{"formula": "orthorhombic URe2", "xc": "DFT-r2SCAN", "lattice constant a [Å]": 5.841, "lattice constant b [Å]": 8.899, "lattice constant c [Å]": 8.255, "density [g/cm³]": 18.90, "mean distance to the nearest neighbour [Å]": 2.611, "shortest distance from U to its first shell of neighbours [Å]": 2.698, "measured": "a = 5.6, b = 9.18, c = 8.46 Å (diffraction, on the paper's own axes)"}
{"formula": "orthorhombic Rb2SiSb2", "sg": "Ibam, No. 72", "case": "+1% (010) biaxial strain", "xc": "DFT-HSE06", "lattice constant a [Å]": 7.750, "lattice constant b [Å]": 14.62, "lattice constant c [Å]": 7.103, "density [g/cm³]": 3.651, "mean distance to the nearest neighbour [Å]": 3.057, "shortest distance from Si to its first shell of neighbours [Å]": 2.612}
{"formula": "monoclinic Ba2SnIn intermetallic", "sg": "Cm, No. 8", "case": "-4.5% strain applied along the [100] axis", "xc": "DFT-r2SCAN", "lattice constant a [Å]": 7.974, "lattice constant b [Å]": 4.902, "lattice constant c [Å]": 9.814, "density [g/cm³]": 4.569, "mean distance to the nearest neighbour [Å]": 3.146, "shortest distance from In to its first shell of neighbours [Å]": 2.871}
{"formula": "Zr3Co2Cu", "sg": "P4/mmm", "xc": "MACE-MPA-0 (machine-learned potential)", "bulk modulus [GPa]": 119}
{"formula": "D019 WCo3", "sg": "P63/mmc", "case": "+1.2% biaxial strain in the (0001) plane", "xc": "DFT-r2SCAN", "calculated band gap [eV]": 0.00}
{"formula": "trigonal Cd2Al2Se3Te2", "sg": "P-3m1, No. 164", "xc": "PET-OMAD-S+D3(BJ) (machine-learned potential)", "remark": "without LO-TO splitting", "top optical phonon [cm⁻¹]": 458}
{"formula": "hexagonal NpP (neptunium phosphide)", "sg": "P-6m2, No. 187", "xc": "SevenNet-0 (machine-learned potential)", "remark": "without LO-TO splitting", "top optical phonon [cm⁻¹]": 208}
{"formula": "cubic K3AlF6 (potassium aluminum fluoride)", "sg": "Fm-3m, No. 225", "case": "initially in the Fm-3m phase", "xc": "evGW0@r²SCAN", "calculated smallest direct gap [eV]": 11.13}
{"formula": "CdI2-type SiS2", "case": "at a pressure of 2 GPa", "xc": "DFT (LDA)", "volume [Å³ per atom]": 16.6, "measured": "SiS2 (I-42d) at ambient pressure: volume = 21.34 Å³/atom (diffraction)"}
{"formula": "metacinnabar (HgS)", "case": "(001)-plane biaxial strain: +1.5%, cell clamped out of plane", "xc": "MACE-MPA-0 (machine-learned potential)", "energy relative to the unstrained cell [meV/atom]": 3.733, "mean in-plane stress, positive in tension [GPa]": 1.421}
{"formula": "Cs2MnF2Cl4", "sg": "I4/mmm", "xc": "DD-RSH-CAM", "largest spin moment on one atom [μB]": 3.574}
{"formula": "orthorhombic Sc2IrCoGa4 intermetallic", "sg": "Amm2, No. 38", "case": "+2% (001) biaxial strain", "xc": "DFT-r2SCAN", "lattice constant a [Å]": 6.721, "lattice constant b [Å]": 4.169, "lattice constant c [Å]": 9.389, "density [g/cm³]": 7.827, "mean distance to the nearest neighbour [Å]": 2.524, "shortest distance from Ir to its first shell of neighbours [Å]": 2.545}
{"formula": "chalcopyrite CuAlSe2", "case": "+1.5% (100) biaxial strain", "xc": "DFT-PBEsol", "volume [Å³ per atom]": 21.6, "measured": "unstrained CuAlSe2 (I-42d): volume = 21.54 Å³/atom (diffraction)"}
{"formula": "trigonal CMn2", "sg": "P-3m1, No. 164", "xc": "MS0", "density of states within about 0.2 eV of the Fermi level [states/eV per atom]": 0.635, "mean Fermi velocity [10⁵ m/s]": 3.291, "spin polarisation near the Fermi level [%]": -23.67, "largest spin moment on one atom [μB]": 2.636}
{"formula": "tetragonal Ca2GaNbO6 (calcium gallium niobium oxide)", "sg": "I4/m, No. 87", "xc": "DFT-PBEsol", "energy of formation [eV per atom]": -2.80}
{"formula": "orthorhombic Hf2TiCrN4 (hafnium titanium chromium nitride)", "sg": "Pmm2, No. 25", "case": "-0.8% (100) biaxial strain", "xc": "DFT-r2SCAN", "density of states within about 0.2 eV of the Fermi level [states/eV per atom]": 0.355, "spin polarisation near the Fermi level [%]": 3.96, "largest spin moment on one atom [μB]": 2.698}